ScCuCs2Cl6 (P-3m1) by PET-OMAD-S (machine-learned potential) -> K0 17 GPa
SmB5P (P4mm), +2.4% uniaxial strain along [001] by DFT-PBE -> density of states within about 0.2 eV of the Fermi energy 1.123 states/eV per atom, spin polarisation of the electronic states near the Fermi level 70.90 %, largest local magnetic moment (spin contribution) 5.494 μ_B, energy difference ΔE with respect to the unstrained lattice 1.942 meV/atom, uniaxial stress (+ tensile, − compressive) 1.696 GPa
In5GaN6 (P3m1) by B3LYP -> computed minimum vertical band gap 1.135 eV
hexagonal BaZrSe3 (P63/mmc), at 2 GPa by DFT-PBE -> dilatation ΔV/V -5.200 %
Ge4P2BrCl, 2D slab, +6% uniaxial strain in its plane, at right angles to a shortest lattice vector by DFT-PBEsol -> lattice constant a 3.677 Å, unit-cell edge length b 4.694 Å, nearest-neighbor distance averaged over all atoms 2.463 Å, vertical distance between the top and bottom atoms 8.244 Å, smallest first-neighbour distance of phosphorus 2.403 Å, maximum first-shell bond length around phosphorus 2.470 Å
YLaS3 (P3m1), +0.5% uniaxial strain along [11-20] by MACE-MPA-0+D3(BJ) (machine-learned potential) -> V/N 24.5 Å3/atom
Mg3PAs (Pmm2), +2% biaxial strain in the (001) plane by PBE+D3 -> V/N 23.6 Å3/atom
Sn3STe2 (P3m1), P3m1 order with 33% unlike pairs by DFT-PBE -> V/N 30.0 Å3/atom
InI (Cmcm) by DFT-PBEsol -> lattice constant a 4.741 Å, unit-cell edge length b 12.46 Å, c-axis lattice parameter 4.690 Å, crystal density 5.797 g/cm3, nearest-neighbor distance averaged over all atoms 3.203 Å; vs measured: a = 4.763, b = 12.781, c = 4.909 Å (diffraction, on the paper's own axes), density = 5.31 g/cm³ (orthorhombic, 298 K)
InBr (Cmcm) by DFT-r2SCAN -> melting temperature 441.5 K; vs measured: melting point = 285 °C
alpha-ZrSi by DFT-r2SCAN -> crystal density 5.609 g/cm3, nearest-neighbor distance averaged over all atoms 2.601 Å, lattice constant a 7.005 Å, unit-cell edge length b 3.794 Å, c-axis lattice parameter 5.315 Å, ⟨dNN⟩ (Zr site, 7-fold coordination) 2.789 Å; vs measured: density = 5.56 g/cm³ (B27 orthorhombic), a = 6.993, b = 3.784, c = 5.3 Å (powder, Debye-Scherrer XRD, on the paper's own axes)
HgZnSeTe (P3m1) by WC -> E_f -0.25 eV/atom
Cr5LaMg (Pnma) by DFT-PBE -> lattice constant a 8.838 Å, unit-cell edge length b 5.366 Å, c-axis lattice parameter 10.32 Å
Sn2ZrHfO8 (C2/m) by MACE-MPA-0 (machine-learned potential) -> V/N 12.9 Å3/atom
Pd2MnSb (P4/mmm), spins ferromagnetic by DFT-PBE -> lattice constant a 4.169 Å, c-axis lattice parameter 3.883 Å, crystal density 9.584 g/cm3, nearest-neighbor distance averaged over all atoms 2.849 Å
Sr2CP2Cl2 (C2/m), -2% biaxial strain in the (001) plane by PET-OMat-S+D3(BJ) (machine-learned potential) -> V/N 26.1 Å3/atom
gamma-In2Se3 (P61) by PET-OMat-S (machine-learned potential) -> V/N 31.2 Å3/atom; vs measured: volume = 28.22 Å³/atom (diffraction)
chalcopyrite AgGaSe2 (I-42d) by DFT-PBEsol -> V/N 24.8 Å3/atom; vs measured: volume = 24.26 Å³/atom (diffraction)
NiCo2IrSi4 (Pm) by DFT-PBEsol -> lattice constant a 5.365 Å, unit-cell edge length b 3.018 Å, c-axis lattice parameter 5.981 Å, crystal density 8.250 g/cm3, nearest-neighbor distance averaged over all atoms 2.283 Å, β (conventional cell) 90.72 °
CuCd3Zn2O6 (P3m1) by DFT-PBE -> V/N 14.5 Å3/atom
Rh3NdC (Pm-3m), +0.75% biaxial strain in the (001) plane by DFT-PBEsol -> energy difference ΔE with respect to the unstrained lattice 1.515 meV/atom, ⟨σ∥⟩ (tension positive) 2.311 GPa
Ti2LaNaO6 (Amm2), +1.8% shear strain between [010] and [001] by AM05 (remark: doubtful) -> directionally averaged hole effective mass (harmonic mean) 1.300 m₀
GaIn2N3 (Imm2) by DFT-PBEsol -> V/N 14.0 Å3/atom
Zr5C2N3 (R-3m) by PET-OMat-S (machine-learned potential) -> arithmetic mean of the Voigt and Reuss shear moduli 144.6 GPa, E_VRH 358.3 GPa, c11 420.4 GPa, c12 129.2 GPa, c13 141.3 GPa, c33 394.8 GPa
NiPt3Ge2Si2 (Pm) by PET-OMat-S (machine-learned potential) -> arithmetic mean of the Voigt and Reuss shear moduli 54.71 GPa, E_VRH 146.8 GPa
AlGaB2N4 (Amm2), -1% uniaxial strain along [001] by MACE-MPA-0 (machine-learned potential) -> energy difference ΔE with respect to the unstrained lattice 0.657 meV/atom, uniaxial stress (+ tensile, − compressive) -2.529 GPa
Al3NiRhPt (P3m1) by LAK -> V/N 13.5 Å3/atom
VWS3Se (P3m1) by DFT-r2SCAN -> density of states within about 0.2 eV of the Fermi energy 0.096 states/eV per atom, spin polarisation of the electronic states near the Fermi level -51.31 %, largest local magnetic moment (spin contribution) 0.986 μ_B
ScInZn2Al2O8 (Pm), at 3 GPa by DFT-PBE (remark: doubtful) -> directionally averaged hole effective mass (harmonic mean) 1.835 m₀
Ru2LaKO6 (Amm2), +3% biaxial strain in the (001) plane by DFT-PBE -> computed VBM–CBM gap 0.00 eV
Cr2NiRb4O6 (C2/m) by DFT-r2SCAN -> magnetic moment 0.00 μB/atom
ordered Mg0.25Zn0.75Se (P3m1) by r2SCAN+D3(BJ)-ATM -> V/N 23.3 Å3/atom